Computed values

With SCAN0, we obtain for neutral Hg_Zn (site 2 of 5) in ordered Hg0.375Zn0.625S0.5Se0.5 in Pm (32-atom cell) a computed largest Eg near the Fermi energy of 2.061 eV and a computed energy gap between occupied and unoccupied states of 2.061 eV.

Calculations on Se substituting for Br in Sc2S2BrI in Pmm2 (1 in 4) with HSE06+D3(BJ) yield a computed largest Eg near the Fermi energy of 1.319 eV, a computed energy gap between occupied and unoccupied states of 1.075 eV, a net spin magnetisation per cell of 1 μ_B and a largest atomic spin magnetic moment of 0.510 μ_B.

Calculations on vanadium incorporated on the Si sublattice in CdSiSb2 in I-42d (1 in 8) with HSE06 (remark: doubtful: the moment doesn't fit the electron count, so bands are partly filled on this k-mesh) yield a computed largest Eg near the Fermi energy of 1.033 eV, a computed energy gap between occupied and unoccupied states of 0.000 eV, a net spin magnetisation per cell of 1.25 μ_B and a largest atomic spin magnetic moment of 2.166 μ_B.

Calculations on neutral V_P (site 3 of 7) in ordered Ga0.375Al0.625P0.875As0.125 in R3m (48-atom cell) with LDA yield a computed largest Eg near the Fermi energy of 0.345 eV and a computed energy gap between occupied and unoccupied states of 0.000 eV.

With optB88-vdW, we obtain for neutral V_O (site 2 of 3) in Zn3Mg4O7 in R3 (28-atom cell) a computed largest Eg near the Fermi energy of 2.679 eV and a computed energy gap between occupied and unoccupied states of 2.679 eV.

With r²SCAN, we obtain for As_Sb (site 1 of 3) in ordered AlP0.5Sb0.5 in Cm (16.7% As) a computed largest Eg near the Fermi energy of 1.140 eV and a computed energy gap between occupied and unoccupied states of 1.140 eV.

Calculations on ordered PtS0.8Se1.2 in P-3m1 with HSE06+D3(BJ) yield a computed largest Eg near the Fermi energy of 0.468 eV and a computed energy gap between occupied and unoccupied states of 0.468 eV.

With GW (G0W0 from r2SCAN), we obtain for In_Al in ordered Sc0.5Ga0.25Al0.25N in I-4 (1 in 4) a computed largest Eg near the Fermi energy of 3.914 eV and a computed energy gap between occupied and unoccupied states of 3.914 eV.

Experiment gives undoped ZnGaInO4 (R-3m) a band gap of 3.27 eV (powder, optical gap). With HSE06, we obtain for Sn_In in ZnGaInO4 in Cmcm (1 in 4) a computed largest Eg near the Fermi energy of 2.215 eV and a computed energy gap between occupied and unoccupied states of 0.000 eV.

With HSE06, we obtain for InGa3P2As2 in P3m1 a computed largest Eg near the Fermi energy of 1.409 eV and a computed energy gap between occupied and unoccupied states of 1.409 eV.

Calculations on N_O (site 1 of 3) in CaSeO4 in Cmce (1 in 16) with revPBE0 yield a computed largest Eg near the Fermi energy of 3.713 eV, a computed energy gap between occupied and unoccupied states of 3.713 eV, a net spin magnetisation per cell of 1 μ_B and a largest atomic spin magnetic moment of 0.590 μ_B.

When undoped SnS2 (4-layer polytype, P63mc) is measured, the band gap is 2.22 eV (optical absorption). With r2SCAN+D3(BJ), we obtain for Te_Sn in 4H-SnS2 (1 in 18) a computed largest Eg near the Fermi energy of 1.131 eV and a computed energy gap between occupied and unoccupied states of 1.131 eV.